Simulation summary

Compound & Symmetry & System & Functional & Mean atomic volume [Å³/atom] & lab value \\
\hline
TaW$_2$ & P6$_3$/mmc & - & vdW-DF-C09 & 17.1 & - \\
Cs$_2$K$_2$Mg$_4$Sb$_3$As & I4mm & - & r2SCAN & 33.6 & - \\
VGaF$_3$ & Pm$\bar{3}$m & - & r²SCAN+rVV10 & 13.8 & - \\
CoNi & P4/nmm & - & optB86b-vdW & 10.6 & - \\
InAu$_2$Sb & P2$_1$/m & P21/m ordering, 40% unlike pairs & r2SCAN & 22.0 & - \\
KRhF$_6$ & R$\bar{3}$ & - & SevenNet-0 (machine-learned potential) & 15.7 & - \\
C$_6$H$_{18}$BGaO & P2$_1$/c & under an applied pressure of 2 GPa & HSE06+D3 & 7.5 & C6H18BGaO (P21/c) at ambient pressure: volume = 9.26 Å³/atom (190 K, diffraction) \\
TiRu$_6$Si$_5$ & Cmmm & - & PET-OMat-S (machine-learned potential) & 12.9 & - \\
InGa$_7$Te$_2$Se$_6$ & P3m1 & under an applied pressure of 6 GPa & rev-vdW-DF2 & 23.4 & - \\
MnCoB$_2$ & Pmc2$_1$ & under an applied pressure of 4 GPa & PET-OMat-S (machine-learned potential) & 7.9 & - \\
PdB & I41/amd & - & PBEsol & 10.2 & - \\
Ti$_2$GaN & P6$_3$/mmc & +1.6% uniaxial strain parallel to [1$\bar{1}$00] & PET-MAD-S 1.6 (machine-learned potential) & 13.1 & - \\
SnSb$_2$Te$_4$ & R$\bar{3}$m & +1.5% uniaxial strain parallel to [1$\bar{1}$00] & rev-vdW-DF2 & 32.8 & unstrained SnSb2Te4 (R-3m): volume = 31.94 Å³/atom (diffraction) \\
C$_4$H$_{12}$Br$_4$FeP & F$\bar{4}$3m & - & HSE06+D3 & 15.7 & - \\
In$_5$Ga$_3$As$_8$ & C2/m & - & MACE-MPA-0 (machine-learned potential) & 21.7 & - \\
AuIn$_4$P$_2$ & C2/m & - & PBEsol & 23.3 & - \\